DFT results

Formula; Symmetry; Case; Method; Remark; Result; lab value
orthorhombic ordered Ba0.5Ca0.5ZrO3; Imm2; -2.25% [100] uniaxial strain; DFT-PBE; -; "maximum first-shell O–neighbour separation r_max 2.154 Å; strain averaged over the two transverse directions 0.611 %"; -
trigonal In2AlP2As; P3m1; -; PBE+D3; -; K0 64 GPa; -
rhombohedral In4P2NSb; R3m; (0001) plane strained biaxially by -0.5%; PET-OMat-S (machine-learned potential); -; mean atomic volume 25.6 Å^3/atom; -
tetragonal PbSiGe2; P-4m2; -; DFT-PBEsol; without LO-TO splitting; highest phonon wavenumber at q = 0 (without LO–TO splitting) 348 cm^-1; -
MgLaHg2; Fm-3m; +2% uniaxial strain along [110]; PET-OMat-S (machine-learned potential); -; "strain-induced change in total energy 1.170 meV/atom; tension-positive uniaxial stress 0.753 GPa"; -
CdV2O5; Pmmn; -; PBE+U; -; magnetic moment per atom 0.00 μB/atom; -
cubic strontium titanium trioxide; -; under an applied pressure of 3 GPa; rigid-ion Morse (force field); -; mean atomic volume 11.9 Å^3/atom; SrTiO3 (Pm-3m) at ambient pressure: volume 11.91 Å³/atom (diffraction)
cubic V3InN4; Pm-3m; -; DFT-PBEsol; not the ground state; magnetic moment per atom 0.38 μB/atom; -
trigonal CoZnO2; P3m1; spins antiparallel between neighbouring (10-10) planes; DFT-PBE; doubtful: it includes the strain energy of another functional's geometry; E − E(FM start) -83.97 meV per Co atom; -
monoclinic SiO2 (silicon(IV) oxide); C2/c; -; DFT-PBEsol; -; conduction-band effective mass 1.04 m₀; SiO2 (amorphous): electron mass 0.5 m_e (film, tunnelling effective mass, thermally grown thin oxide, Fowler-Nordheim tunnelling)
PbI2 (plumbous iodide); -; free-standing 2D crystal; DFT-PBEsol; -; VBM depth below vacuum 6.32 eV; -
monoclinic K2SiO3 (potassium metasilicate); C2/c; -; MACE-MPA-0 (machine-learned potential); -; mean atomic volume 18.9 Å^3/atom; K2SiO3 (P21/c): volume 16.80 Å³/atom (diffraction)
tetragonal BaHI (barium hydride iodide); P4/nmm; shear strain of +3.38% between the [100] and [001] directions; LDA (VWN); -; conduction-band effective mass 0.45 m₀; -
cubic ordered TlMg0.5Zn0.5H3; Fm-3m; +2.4% biaxial strain in (110), no Poisson relaxation; DFT (LDA); -; conduction-band effective mass 0.26 m₀; -
orthorhombic WO2Cl2 (tungstyl chloride); Pmc21; -; r2SCAN+rVV10; doubtful; conduction-band effective mass 0.67 m₀; -
CdHgSTe; P3m1; +1.6% biaxial strain in the (0001) plane; DFT (r2SCAN); -; "strain-induced change in total energy 3.311 meV/atom; average of the two in-plane principal stresses (tension taken as positive) 1.151 GPa"; -
rock-salt indium mononitride; -; -; r2SCAN+SOC; -; "modulus of rigidity (Hill average) 111.2 GPa; VRH-averaged elastic modulus E 279.3 GPa; elastic stiffness c11 300.5 GPa; elastic stiffness c12 135.0 GPa; elastic stiffness c44 135.6 GPa"; -
orthorhombic Hf4Ti4Si5; Cmmm; -; DFT-PBE; -; maximum first-shell Hf–neighbour separation r_max 3.223 Å; -
trigonal ordered InSe0.75S0.25; P-3m1; P-3m1 configuration, 17% heteroatomic pairs; PBEsol+D3(BJ); -; hole effective mass (harmonic mean over directions) 0.141 m₀; -
hexagonal HfSiC2; P63mc; -; DFT-PBE; doubtful; c-axis lattice parameter 10.85 Å; -
Mn3Co2Ni; P4/mmm; +1.6% biaxial strain in the (001) plane; LDA (VWN); -; "density of states within about 0.2 eV of the Fermi energy 0.899 states/eV per atom; spin polarization around the Fermi energy 56.86 %; maximum spin magnetic moment on a single atom 3.142 μB"; -
trigonal Au3Ag3In2Sn; P3m1; -; DFT-PBE; -; ΔEf -0.05 eV/atom; -
body-centered cubic nickel; -; -; WC; -; "density of states within about 0.2 eV of the Fermi energy 1.699 states/eV per atom; mean magnitude of the group velocity on the Fermi surface 2.623 10⁵ m/s; spin polarization around the Fermi energy -66.83 %; maximum spin magnetic moment on a single atom 0.593 μB"; Ni (Fm-3m): ordered moment 0.6 μB (for Ni, reduced to saturation at 0 K)
cubic perovskite barium metatitanate; -; under an applied pressure of 6 GPa; DFT-PBE; doubtful: the differences between the cells may be largely numerical noise or rounding; hole effective mass (harmonic mean over directions) 1.121 m₀; -
TiReS4; P-6m2; on the lattice of TiReSe4; DFT (LDA); -; "density of states within about 0.2 eV of the Fermi energy 0.565 states/eV per atom; maximum spin magnetic moment on a single atom 0.000 μB"; -
zinc-blende HgSe; F-43m; -0.75% biaxial strain in the (001) plane; Stillinger-Weber (force field); -; "strain-induced change in total energy 0.622 meV/atom; average of the two in-plane principal stresses (tension taken as positive) -0.475 GPa"; -
rhombohedral MgGeN2 (magnesium germanium nitride); R3m; (0001) plane strained biaxially by +1.5%; vdW-DF-cx; without LO-TO splitting; highest phonon wavenumber at q = 0 (without LO–TO splitting) 771 cm^-1; -
tetragonal VF2 (vanadium difluoride); P42/mnm; -; WC; -; calculated band gap 0.58 eV; -
orthorhombic ordered Sc0.875In0.125N; Cmmm; -; r2SCAN+rVV10; -; calculated band gap 0.55 eV; -
alpha-Bi2SeO5; -; (100) plane strained biaxially by -4.5%; r2SCAN+D3(BJ); -; "hole effective mass (harmonic mean over directions) 2.358 m₀; average of the two in-plane principal stresses (tension taken as positive) -5.196 GPa"; -
tetragonal TiO2 (titanium(IV) oxide); P42/mnm; same cell size and shape as SnO2; PET-MAD-S 1.6 (machine-learned potential); -; "modulus of rigidity (Hill average) 87.52 GPa; VRH-averaged elastic modulus E 209.2 GPa; elastic stiffness c11 170.4 GPa; elastic stiffness c12 41.78 GPa; elastic stiffness c13 100.4 GPa; elastic stiffness c33 282.7 GPa"; "unstrained TiO2 (P42/mnm): shear modulus 111.5 GPa (polycrystal, 298 K, density 4250 kg/m3, read from graph); unstrained TiO2 (rutile, P42/mnm): Young's modulus 283 GPa (ceramic), C11 271.43 GPa (single crystal, 298 K), C12 176 GPa (single crystal, 293 K), C13 149 GPa (single crystal, 293 K), C33 484 GPa (single crystal, 293 K)"
monoclinic ordered SnS0.25Se1.75; Pm; -; TPSS; -; calculated band gap 0.76 eV; -